Ti2CoRuPt2Cu2 (Pmmm), 1 + 1 superlattice | PBE | maximum local spin moment 0.000 μB
Mn2SrBaO6 (P-6m2), 1/1 superlattice | WC | maximum local spin moment 2.554 μB
Bi2AlRuO6 (R3), 2 + 2 superlattice | r²SCAN | maximum local spin moment 0.835 μB
MnBi2Te4, sheet, two layers, turned 180°, Te over Te | PBE | maximum local spin moment 4.277 μB
V2WTiO8 (P2), 2/2 superlattice | r²SCAN | maximum local spin moment 1.861 μB
CoBr2, sheet | rev-vdW-DF2 | maximum local spin moment 2.424 μB
MnSO4 (Cmcm) | LDA+U | maximum local spin moment 4.651 μB [experimental value: ordered moment 4.8 μB (for Mn, 4.2 K, neutron powder diffraction)]
CrPCl, ultrathin sheet, 180°-twisted bilayer, P-on-Cr stacking | r²SCAN+rVV10 | maximum local spin moment 2.722 μB
hcp Co (P63/mmc) | PBEsol | maximum local spin moment 1.580 μB | polarization-averaged intraband plasma energy 6.346 eV | ħω_p,ab 6.123 eV | ω_p ∥ c 6.770 eV | mean ρ_0 × λ over crystal directions 6.055 10⁻¹⁶ Ω m² | ρλ figure of merit for basal-plane transport 7.052 10⁻¹⁶ Ω m² [experimental value: ordered moment 1.72 μB (for Co, 0 K, neutron diffraction), plasma energy 3.97 eV (Drude fit by eye to infrared optical constants); Co (P63/mmc): product of resistivity and mean free path 12.2 10⁻¹⁶ Ω m² (film, by Fuchs' model, Fuchs-Sondheimer fit of resistivity against thickness)]
alpha-FeSO4 (Cmcm) | PBE | maximum local spin moment 3.344 μB [experimental value: ordered moment 4.1 μB (CrVO4 type, for Fe)]
VTe2, sheet, two layers, turned 180°, Te over Te | LDA | maximum local spin moment 0.628 μB | interlayer binding energy of the bilayer 0.114 J m⁻²
CoO2, ultrathin sheet, bilayer, 0° twist, O atop O | LDA+U | maximum local spin moment 1.074 μB | interlayer binding energy of the bilayer 0.080 J m⁻²
TaTiCo4Al2 (P4/mmm), 1 + 1 superlattice | r²SCAN (remark: doubtful) | maximum local spin moment 1.304 μB
PtNiFe4B6 (C2/m), 2/2 superlattice | PBE | maximum local spin moment 0.899 μB
RuCoO3 (R3c) | PBE (remark: not the ground state; doubtful) | maximum local spin moment 2.149 μB
FeMnC2O6 (R-3), 1/1 superlattice | HSE06 (remark: not the ground state) | maximum local spin moment 4.617 μB